Simulation summary

B2 MnNi in Pm-3m | r2SCAN | magnetic moment per atom 2.38 μ_B/atom
Cr8Mn4Ge3Si in R-3m | PBE | E_f -0.03 eV atom⁻¹
K8CrO6 in P6_3cm | PBE+U | magnetic moment per atom 0.13 μ_B/atom
BaPbTi2O6 in I4mm, under biaxial strain of +2% in the (110) plane, other dimensions fixed | GLLB-SC | calculated minimum direct energy gap 4.058 eV
CoNi3 in R-3m | LDA | magnetic moment per atom 0.84 μ_B/atom [experiment: Co0.25Ni0.75 (alloy, Fm-3m): saturation moment per atom = 0.89 μB]
alpha-MoSi2 in I4/mmm, uniaxially strained by +2.4% along [001], zero transverse strain | PBE (remark: without LO-TO splitting) | highest optical phonon frequency at Γ 388 cm^-1 [experiment: unstrained MoSi2 (I4/mmm): highest zone-centre phonon = 440 cm⁻¹ (Raman scattering)]
AlB3N2As2 in Pmm2 | LDA | calculated VBM–CBM gap 0.19 eV
K2HgO2 in I4/mmm, -0.5% uniaxial strain along [110] | PBEsol | energy difference ΔE with respect to the unstrained lattice 0.130 meV per atom | σ (uniaxial, tension positive) -0.239 GPa
ScAl3O6 in P-3m1, under biaxial strain of -3% in the (0001) plane, other dimensions fixed | PBEsol (remark: without LO-TO splitting) | highest optical phonon frequency at Γ 842 cm^-1
B2NP in P-6m2, under an applied pressure of 1.5 GPa | PBE+D3(BJ) | a 2.903 angstrom | cell parameter along the c axis 6.354 angstrom | density 2.386 g cm⁻³ | average nearest-neighbor distance ⟨d_NN⟩ 1.676 angstrom | shortest bond length from B to its first coordination sphere 1.676 angstrom | longest B bond length in the first coordination shell 1.676 angstrom
Ba2TiSnO6 in Pmm2, uniaxial [001] strain of +1% | PBE | longest O bond length in the first coordination shell 2.119 angstrom | avg. transverse strain ε_T -0.217 %
Ni2Cu2N in P4/mmm | SevenNet-0 (machine-learned potential) | average volume per atom 10.7 Å³ per atom
Ga2InN3 in Immm | PET-MAD-S 1.6 (machine-learned potential) | bulk modulus B 224 GPa
BaSnO3 in Pm-3m, using the BaPbO3 cell parameters | PBE (remark: doubtful) | near-Fermi-level density of states (DOS, window half-width ≈ 0.2 eV) 0.020 states/eV per atom
MgCu2-type ThRu2 | r2SCAN+rVV10 | near-Fermi-level density of states (DOS, window half-width ≈ 0.2 eV) 1.171 states/eV per atom
Pb2SSe, ultrathin sheet | PET-MAD-S 1.6 (machine-learned potential) | average in-plane Young's modulus of the sheet 31.53 N/m
KBaTiBiO6 in F-43m, at 12 GPa | MACE-MPA-0 (machine-learned potential) | average volume per atom 13.0 Å³ per atom
ZrTiPb2 in Pmma, uniaxially strained by +3% along [100], zero transverse strain | revPBE+SOC | near-Fermi-level density of states (DOS, window half-width ≈ 0.2 eV) 0.547 states/eV per atom
KAuF4 in I4/mcm | PET-MAD-S 1.6 (machine-learned potential) | average volume per atom 16.9 Å³ per atom [experiment: volume = 17.01 Å³/atom (diffraction)]
HfSi4C3Ge2 in I-4m2 | PBEsol | a 3.386 angstrom | cell parameter along the c axis 26.01 angstrom | density 5.257 g cm⁻³ | average nearest-neighbor distance ⟨d_NN⟩ 2.036 angstrom | shortest bond length from Si to its first coordination sphere 1.903 angstrom | longest Si bond length in the first coordination shell 1.964 angstrom
Sc3Ga2AlN6 in Cm | SevenNet-l3i5+D3(BJ) (machine-learned potential) | E_f -1.30 eV atom⁻¹
HfNbCN in R3m, +4.5% biaxial strain in the (0001) plane | PBEsol | average volume per atom 11.9 Å³ per atom
Al3Sn in C2/m | PBEsol (remark: without LO-TO splitting) | highest optical phonon frequency at Γ 308 cm^-1
ZrSiC2 in P6_3mc | PBE | electron effective mass 0.23 m₀